Computed values

SrSeO₃ (Pnma) by HSE06+D3 => V/N 15 A^3/atom [measured: SrSeO3 (P21/m): volume 15.29 Å³/atom (295 K, diffraction)]
YFe₁₀Si₂ (Immm) by DFT (r2SCAN) => V/N 13 A^3/atom
RbPrTe4 (P4/nbm) by r2SCAN+rVV10 => V/N 37 A^3/atom [measured: volume 36.39 Å³/atom (diffraction)]
Ti₄C₃N (R3̄m) by DFT (r2SCAN) => V/N 10 A^3/atom
Li₅Ca₃Zn₂ (P4/mbm) by DFT (r2SCAN) => V/N 25 A^3/atom
Li₂Cr₂O₇ (C2/c) by DFT (r2SCAN) => V/N 13 A^3/atom
GaAl₃ (Pm3̄m) by r2SCAN+rVV10 => V/N 16 A^3/atom
Zr2TiRh3 (Immm) by DFT (r2SCAN) => V/N 17 A^3/atom
Cu₂Zn (P3̄m1) by DFT (r2SCAN) => V/N 12 A^3/atom
ilmenite MgSnO₃ by r2SCANh => V/N 11 A^3/atom
CuBe₂GaS₄ (I4̄2m) by DFT (r2SCAN) => V/N 16 A^3/atom
Ce₂Co₂Ge₂C (C2/m) by DFT (r2SCAN) => V/N 17 A^3/atom
Pt₂AgGa (P4/mmm) by DFT (r2SCAN) => V/N 15 A^3/atom
Cs₂NaFeF₆ (Fm3̄m) by r2SCAN+U => V/N 17 A^3/atom [measured: volume 16.68 Å³/atom (diffraction)]
Cd4SiSe6 (Cc) by r2SCAN+rVV10 => V/N 26 A^3/atom [measured: volume 25.83 Å³/atom (diffraction)]
Ni₃Cu (I4/mmm) by DFT (r2SCAN) => V/N 11 A^3/atom